Simulation summary

compound; symmetry; system; theory; remark; result; experiment
LiNCO; R3m; -; GLLB-SC; -; hole conductivity effective mass (directional harmonic mean) 1.858 m_0; -
RbOH; Cmcm; -1% biaxial strain in the (001) plane; DFT (PBE); doubtful; hole conductivity effective mass (directional harmonic mean) 2.044 m_0; -
AlIn2GaAs4; P-42m; -0.8% uniaxial strain parallel to [001]; DFT (r2SCAN); -; "hole conductivity effective mass (directional harmonic mean) 0.124 m_0; ΔE vs. the undeformed cell 0.352 meV atom⁻¹; uniaxial stress (+ tensile, − compressive) -0.517 GPa"; -
Li2TaNbO6; R-3; biaxially strained by -0.8% in the (0001) plane; DFT (PBEsol); -; "hole conductivity effective mass (directional harmonic mean) 1.664 m_0; ΔE vs. the undeformed cell 1.269 meV atom⁻¹; average in-plane stress (σxx + σyy)/2 (tensile > 0) -2.010 GPa"; -
HfTi3O8; Immm; -; DFT (r2SCAN); -; hole conductivity effective mass (directional harmonic mean) 2.524 m_0; -
Sr3SnTi2O9; P4/mmm; -; PBE+U; doubtful; hole conductivity effective mass (directional harmonic mean) 1.176 m_0; -
Mg3CdO4; Pm-3m; biaxially strained by -0.5% in the (111) plane; AM05; doubtful; hole conductivity effective mass (directional harmonic mean) 0.722 m_0; -
tetragonal ZrOS; P4/nmm; -; DFT-LDA; -; hole conductivity effective mass (directional harmonic mean) 0.468 m_0; -
GeCO4; C2; at the lattice parameters of SiCO4; DFT (r2SCAN); doubtful; hole conductivity effective mass (directional harmonic mean) 2.931 m_0; -
gallium nitride; P63/mmc; -; optB88-vdW; doubtful; hole conductivity effective mass (directional harmonic mean) 1.610 m_0; GaN (wurtzite, P63mc): hole mass 0.8 m_e
SrPbTi2O6; P4/mmm; at p = 9 GPa; DFT (PBE); doubtful; hole conductivity effective mass (directional harmonic mean) 1.399 m_0; -
KMgLuN2; P-4m2; at 3 GPa; DFT (PBE); -; hole conductivity effective mass (directional harmonic mean) 1.944 m_0; -
BeLa2Sb2Te; P-6m2; -; r2SCAN+SOC; -; hole conductivity effective mass (directional harmonic mean) 0.425 m_0; -
2H-tungsten diselenide; -; biaxially strained by -3% in the (0001) plane; rVV10; -; "hole conductivity effective mass (directional harmonic mean) 0.607 m_0; ΔE vs. the undeformed cell 26.80 meV atom⁻¹; average in-plane stress (σxx + σyy)/2 (tensile > 0) -6.984 GPa"; WSe2 (1H monolayer, P63/mmc): hole mass 0.42 m_e (monolayer, doped, scanning SET compressibility)
Mg4AsI5; I4/mmm; -; PBE+D3(BJ); -; hole conductivity effective mass (directional harmonic mean) 0.583 m_0; -
InAl2AsP2; Cm; -; DFT-LDA; -; hole conductivity effective mass (directional harmonic mean) 0.238 m_0; -
LiAuCl2; P3m1; -; rSCAN; doubtful; hole conductivity effective mass (directional harmonic mean) 3.671 m_0; -
vanadium(II) fluoride; P42/mnm; biaxially strained by -0.5% in the (001) plane; PBE+U; -; "hole conductivity effective mass (directional harmonic mean) 3.052 m_0; highest spin moment of any atom 2.789 μB; ΔE vs. the undeformed cell 0.273 meV atom⁻¹; average in-plane stress (σxx + σyy)/2 (tensile > 0) -0.649 GPa"; -
bismuth sulfide; -; freestanding sheet, strained +2% along both in-plane axes; LDA (VWN); -; hole conductivity effective mass (directional harmonic mean) 1.797 m_0; -
mercuric sulfate; F-43m; -; TPSS; doubtful; hole conductivity effective mass (directional harmonic mean) 6.830 m_0; -
InGaAlN3; P63mc; -; DFT-LDA; -; hole conductivity effective mass (directional harmonic mean) 0.476 m_0; -
La4Y2O9; C2/m; biaxially strained by +3% in the (001) plane; LAK; doubtful; hole conductivity effective mass (directional harmonic mean) 3.843 m_0; -
YSc2InN4; I-4m2; -; vdW-DF; -; hole conductivity effective mass (directional harmonic mean) 0.339 m_0; -
titanium dioxide; P3221; biaxially strained by +2.4% in the (0001) plane; DFT (PBEsol); doubtful; hole conductivity effective mass (directional harmonic mean) 1.520 m_0; unstrained TiO2 (anatase, I41/amd): hole mass 0.8 m_e